Compound, Space group, Case, experimental value, Functional, Remark, Result
Co3Hf, "R-3m, rhombohedral", (10-11)-oriented surface, -, DFT (r2SCAN), -, work function 3.8 eV
Al3CuCo8Ta4, "Pm-3m, cubic", -, -, PBEsol+DMFT at 600 K with a fixed double counting, -, magnetic-ion PDOS normalized to the total DOS at the poorer DMFT gap edge (0 when the gap is absent or determined by a wide band) 0.00 %
CrCoF7, "C2/m, monoclinic", -, -, derived from the RPA on the spins' coupling (on r2SCAN+U's orbitals), -, EFM − E_AFM for the lowest antiparallel configuration (RPA) 39 meV per magnetic atom
calcium metatantalate, "Pmc21, orthorhombic", -, CaTa2O6 (Pnma): volume 12.41 Å³/atom (diffraction), DFT (r2SCAN), -, atomic volume 13 Å³ per atom
delta-aluminum oxyhydroxide, "Pmn21, orthorhombic", -, "bulk modulus 162.9 GPa (single crystal, Brillouin scattering)", r2SCAN+rVV10, -, bulk modulus B 180 GPa
Tm2Sr3Si5, "P21/m, monoclinic", -, -, DFT (r2SCAN), 4f moments left out; the magnetic order is undecided, magnetization M 0.0 μ_B/atom
CuMgFeO3, Cc, -, -, r2SCAN+U, -, formation energy per atom -1.7 eV/atom
Sr2N, R-3m, (01-18) surface, -, r2SCAN+rVV10, -, work function 2.7 eV
L12 Pd3Sn, Pm-3m, -, -, DFT (r2SCAN), -, G 62 GPa; modulus of elasticity 165 GPa
CaZrO, P4/nmm, -, -, DFT (r2SCAN), -, atomic volume 17 Å³ per atom
ordered AgIn0.5Al0.5O2, "P-3m1, trigonal", -, -, r2SCANh, -, theoretical smallest direct gap 2.85 eV; volumetric mass density 6.87 g/cm³; formation energy ΔEcp relative to the most competing phases 98 meV atom⁻¹
Zn2MgSe3, "Cc, monoclinic", -, -, DFT (r2SCAN), -, formation energy per atom -1.0 eV/atom
SnMgP2, "Pna21, orthorhombic", -, -, DFT (r2SCAN), -, formation energy per atom -0.4 eV/atom
SrCa4O5, I4/m, -, -, hybrid DFT (HSE06), -, theoretical smallest direct gap 5.23 eV
ZnFeCaAs2, "P4/nmm, tetragonal", "double counting: fixed, bands: r2scan, kelvin: 600", -, r2SCAN+DMFT at 600 K with a fixed double counting, -, magnetic-ion PDOS normalized to the total DOS at the poorer DMFT gap edge (0 when the gap is absent or determined by a wide band) 0.00 %
Bi2Mn4O9, C2/c, -, -, DFT (r2SCAN), -, G 55 GPa; modulus of elasticity 146 GPa
ruthenium dioxide, "I4/m, tetragonal", -, "RuO2 (P42/mnm): formation enthalpy -305.1 kJ/mol (298 K, Kubaschewski thermochemical tables)", DFT (r2SCAN), -, formation energy per atom -1.1 eV/atom
Pt4Pd4Mn, "I4/mmm, tetragonal", -, -, DFT (r2SCAN), -, bulk modulus B 207 GPa
Ag5AlS4, P212121, -, -, r2SCAN+rVV10, -, magnetization M 0.0 μ_B/atom
Bi2Ag3RbCs2, "R-3m, rhombohedral", -, -, hybrid DFT (HSE06), -, theoretical smallest direct gap 1.93 eV; theoretical energy gap including spin-orbit interaction 1.29 eV
CoGaTaS5, P3m1, -, -, r2SCAN+rVV10, -, volumetric mass density 5.30 g/cm³; formation energy ΔEcp relative to the most competing phases 64 meV atom⁻¹; cohesive energy (E_coh) 4.79 eV/atom; total density of states (TDOS) at EF 0.29 per eV per atom
IrScH3, "Cmcm, orthorhombic", -, -, DFT (r2SCAN), -, G 73 GPa; modulus of elasticity 183 GPa
WRuLi2O6, "P1, triclinic", -, -, r2SCAN+U, -, maximum atomic magnetic moment μ_max 1.03 μ_B; saturation magnetisation μ_0M_s 0.00 T; energy by which FM order is favored over the best competing order -1.7 meV per magnetic atom
La6O8(O2), C2/m, -, -, DFT (r2SCAN), -, atomic volume 16 Å³ per atom
TiNi2Te3, "P21/m, monoclinic", -, -, r2SCAN+rVV10, -, formation energy per atom -0.5 eV/atom
CoYC2, "Amm2, orthorhombic", -, -, DFT (r2SCAN), -, atomic volume 12 Å³ per atom
GdO2, "C2/m, monoclinic", -, -, hybrid DFT (HSE06), -, theoretical band gap 5.5 eV
Sn2HfO6, "Pbcn, orthorhombic", -, -, r2SCAN+rVV10, -, atomic volume 12 Å³ per atom
FeCoLi4S4, "P3m1, trigonal", -, -, DFT (r2SCAN), the magnetic order is undecided, magnetization M 0.0 μ_B/atom
Ca2CN2Cl2, "C2/m, monoclinic", -, -, the RPA on the volume (on r2SCAN's orbitals), -, V0 (RPA) 18.09 Å³ per atom
Te2S6, "P21/c, monoclinic", -, -, r2SCAN+rVV10, -, G 6 GPa; modulus of elasticity 14 GPa
MoInO3, "R-3, rhombohedral", -, -, r2SCAN+U, -, G 62 GPa; modulus of elasticity 169 GPa